| Crystal | Space group | Case | Method | Result | observed |
|---|---|---|---|---|---|
| Li2CuSn | Fm-3m | - | DFT (r2SCAN) | mean atomic volume 15.2 Å^3/atom | Li2CuSn (F-43m): volume 15.49 Å³/atom (diffraction) |
| Ca2TeCl2 | P-3m1 | temperature: 300, mass of: Ca, mass: 87.6 | Boltzmann equation in r2SCAN+rVV10, with Ca's mass set to 87.6 | relative coherence contribution to the lattice thermal conductivity at room temperature (BTE, r2SCAN, one element's mass changed) 9.06 %; four-phonon contribution to the total scattering rate of heat-carrying phonons at room temperature with one element's mass modified (BTE, r2SCAN) 14.1 %; phonon mean free path at 50% cumulative lattice thermal conductivity at room temperature (BTE, r2SCAN, one element's mass changed) 10.4 nm; κL along a at room temperature (BTE, r2SCAN, one element's mass modified) 1.82 W/m·K; b-axis lattice thermal conductivity at room temperature (BTE, r2SCAN) with the atomic mass of one element changed 1.82 W/m·K; lattice thermal conductivity along the c axis at room temperature (BTE, r2SCAN, one element's mass modified) 1.98 W/m·K | - |
| CaY2BeO5 | Pna21 | - | hybrid DFT (HSE06) | calculated band gap 5.76 eV | - |
| Zr2TiC3 | Immm | spin-orbit: if heavy | DFT (r2SCAN) | r2SCAN logarithmically averaged phonon energy ħω_log, with the spin-orbit coupling correction if any 38.6 meV; λep⟨(ħω)²⟩ in r²SCAN, including any correction for spin–orbit coupling 554 meV² | - |
| La2InGe2 | P4/mbm | - | r2SCAN+rVV10 | mean atomic volume 26.1 Å^3/atom | - |
| wurtzite ZnO | P63mc | - | HSE06, on the structure from B3LYP, of the electrons alone, at long wavelengths | HSE06 refractive index 1.941; HSE06-calculated refractive-index anisotropy Δn 0.015 | refractive index 2 (visible), size of the birefringence 0.016 (hexagonal, at 589 nm) |
| Ag2ZnGeTe4 | I-4 | - | hybrid DFT (HSE06) | calculated Eg^dir 0.92 eV; density 5.83 g/cm^3; E_compound − E_competing phases -14 meV per atom | - |
| Nb2MnFe3 | P63/mmc | - | DFT (r2SCAN) | density 8.22 g/cm^3; E_compound − E_competing phases 36 meV per atom; cohesive energy (E_coh) 5.05 eV per atom; Fermi-level density of states 0.76 per eV per atom | - |
| smithsonite (ZnCO3) | - | (10-17) facet | r2SCAN+rVV10 | E_surf 0.82 J/m^2 | - |
| HfV2O6 | P42/mnm | - | r2SCAN+U | density 6.49 g/cm^3; E_compound − E_competing phases 51 meV per atom | - |
| ordered Mg0.8Cd0.2Se | I-4 | temperature: 600, bands: hse06, carriers: electrons, doping: 19 | AMSET without the carriers' screening of phonons (r2SCAN's bands fitted to HSE06's, with spin-orbit coupling) | electron mobility at 600 K (AMSET) 61 cm2/V·s; AMSET-calculated n-type mobility at 600 K along the axis with the second-highest mobility 61 cm2/V·s; ratio of POP to total scattering rate for electrons in the pristine crystal at T = 600 K 96 %; inverse electron lifetime due to polar phonons in the impurity-free crystal at 600 K 128.3 per ps; AMSET carrier mobility at an n-type doping level of 10¹⁹ cm⁻³ and T = 600 K 47 cm2/V·s; electrical conductivity σ calculated with AMSET for 10¹⁹ cm⁻³ electron doping at 600 K 75 S/cm | - |
| SrGa2P2 | R-3m | - | G0W0@r2SCAN | G₀W₀ valence-band complexity factor 1.3; mh* (G0W0, lightest direction) 0.09 m0; maximum directional hole effective mass (G₀W₀) 0.35 m0; assured G₀W₀ valence-band complexity factor 1.3; assured hole density-of-states effective mass (G0W0) 0.21 m0 | - |
| GdGa3(BO3)4 | R32 | (01-12) facet | DFT (r2SCAN) | E_surf 1.52 J/m^2 | - |
| Sr6GaN5 | P63/mcm | - | an optimally tuned hybrid (PBE-based, with a spin-orbit correction) | calculated optimally tuned hybrid-functional separation between the lowest direct gap and the fundamental gap 0.00 eV | - |
| BaPdSb2 | Cmcm | - | DFT (r2SCAN) | calculated band gap 0.00 eV | - |
| chalcopyrite CuBS2 | - | - | G0W0@r2SCAN | calculated Eg,dir − Eg (G0W0, no excitonic effects) 0.00 eV | - |